1. Mg2ScNbO6 [C2/m, No. 12]: r²SCAN calculated smallest valence-to-conduction band gap at the same k-point 3.056 eV
2. KNa2ZnH5 [Immm, No. 71]: PBE0-1/3 calculated smallest valence-to-conduction band gap at the same k-point 4.279 eV
3. Cu6SnWSe4S4 [Imm2, No. 44], (010) biaxial strain, ε = +2.4%: LDA (remark: doubtful: the gap is so narrow that the bands may be crossed or inverted) calculated smallest valence-to-conduction band gap at the same k-point 0.108 eV
4. Cs3Li3Sb2 [R-3m, No. 166]: evGW@r2SCAN calculated smallest valence-to-conduction band gap at the same k-point 2.832 eV
5. RbCaSbI6 [P312, No. 149], (0001) biaxial strain, ε = +1.5%: DD-r2SCANH calculated smallest valence-to-conduction band gap at the same k-point 4.107 eV
6. Li2PbF6 [P-31m]: GGA-PBEsol calculated smallest valence-to-conduction band gap at the same k-point 3.232 eV
7. chalcopyrite MgSiAs2: PBE0@PBE calculated smallest valence-to-conduction band gap at the same k-point 2.373 eV; vs experimental value: optical gap 1.83 eV (at an unstated temperature)
8. BaCO3 [Ama2, No. 40]: HSE calculated smallest valence-to-conduction band gap at the same k-point 6.104 eV